Calculated properties

With MACE-MPA-0 (machine-learned potential), we obtain for Mn4Al3Si [P4/mmm, No. 123] (remark: doubtful: it relaxed to a cell whose proportions differ from the given one's by over 8%; without LO-TO splitting) a highest zone-center phonon frequency of 284 cm-1.
Calculations on Sc4Sb2AsTe [Cmmm, No. 65] with PET-OMat-S (machine-learned potential) (remark: without LO-TO splitting) yield a highest zone-center phonon frequency of 244 cm-1.
With r2SCAN, we obtain for cubic ZnTe (applied [001]–[110] shear of +6.75%) (remark: without LO-TO splitting) a highest zone-center phonon frequency of 182 cm-1. In experiments on unstrained ZnTe (zinc blende, F-43m), the highest zone-centre phonon is 177 cm⁻¹ (single crystal, 300 K, off-resonance Raman).
With PBEsol, we obtain for Zn5Se3STe [Cm, No. 8] (+2% (001) biaxial strain) (remark: without LO-TO splitting) a highest zone-center phonon frequency of 299 cm-1.
With r2SCAN, we obtain for Ti2Pb [Cmcm, No. 63] (remark: without LO-TO splitting) a highest zone-center phonon frequency of 255 cm-1.
Calculations on MnFe2Si [Fm-3m] (+0.8% biaxial strain in the (110) plane) with HSE06 (remark: doubtful; without LO-TO splitting) yield a highest zone-center phonon frequency of 337 cm-1.
Calculations on A15 V3Sn with CHGNet 0.3.0 (machine-learned potential) (remark: without LO-TO splitting) yield a highest zone-center phonon frequency of 213 cm-1.
With PBEsol, we obtain for Nb4VC2N3 [P-6m2, No. 187] (remark: without LO-TO splitting) a highest zone-center phonon frequency of 681 cm-1.
With AM05, we obtain for PdIn2 [P4/mmm, No. 123] (remark: without LO-TO splitting) a highest zone-center phonon frequency of 175 cm-1.
Calculations on BaPdSiGe2 [I4mm] (+3% biaxial strain in the (100) plane, other dimensions held) with PBEsol (remark: without LO-TO splitting) yield a highest zone-center phonon frequency of 251 cm-1.
With PET-OMAD-S (machine-learned potential), we obtain for RuGe2 [C2/m, No. 12] (pressurized to 20 GPa) (remark: without LO-TO splitting) a highest zone-center phonon frequency of 393 cm-1.
With PBEsol, we obtain for Ta2CrMn2Fe [C2/m] (remark: without LO-TO splitting) a highest zone-center phonon frequency of 364 cm-1.
Calculations on Mg3Zn2Se2Te3 [R3m, No. 160] (+3% (10-10) biaxial strain) with r2SCAN (remark: without LO-TO splitting) yield a highest zone-center phonon frequency of 304 cm-1.
Calculations on BSi2As [I-42d, No. 122] (-0.5% (100) biaxial strain) with LDA (remark: without LO-TO splitting) yield a highest zone-center phonon frequency of 760 cm-1.
Calculations on In2BiSbS2 [Cm] (-3% uniaxial strain along [010], other dimensions held) with SevenNet-0+D3(BJ) (machine-learned potential) (remark: without LO-TO splitting) yield a highest zone-center phonon frequency of 260 cm-1.
Calculations on NbCoPd [Imm2] with r2SCAN (remark: without LO-TO splitting) yield a highest zone-center phonon frequency of 237 cm-1.
With HSE12s, we obtain for MoPt2Ni [P4/mmm, No. 123] (remark: doubtful; without LO-TO splitting) a highest zone-center phonon frequency of 233 cm-1.
Calculations on In4Al3As2Sb5 [R3m, No. 160] (under uniaxial strain of +2% in the [0001] direction) with MACE-MPA-0 (machine-learned potential) (remark: without LO-TO splitting) yield a highest zone-center phonon frequency of 302 cm-1.
Calculations on GaGe2Sb [I-42d] (at 6 GPa) with PBEsol (remark: without LO-TO splitting) yield a highest zone-center phonon frequency of 305 cm-1.
With r2SCAN, we obtain for Al2PSb [R3m, No. 160] (pressurized to 4 GPa) (remark: without LO-TO splitting) a highest zone-center phonon frequency of 462 cm-1.
Calculations on CaAl2Si2O8 [P-3] with PBEsol (remark: without LO-TO splitting) yield a highest zone-center phonon frequency of 1155 cm-1.
With r2SCAN, we obtain for hexagonal InFeO3 [P63/mmc, No. 194] (pressurized to 3 GPa) (remark: not the ground state; without LO-TO splitting) a highest zone-center phonon frequency of 658 cm-1.
With PBEsol, we obtain for CoPb2 [I4/mcm, No. 140] (remark: without LO-TO splitting) a highest zone-center phonon frequency of 160 cm-1.
With HSE06, we obtain for Zr2AuAg [Cmmm, No. 65] (same cell size and shape as Zr2AuZn) (remark: without LO-TO splitting) a highest zone-center phonon frequency of 232 cm-1.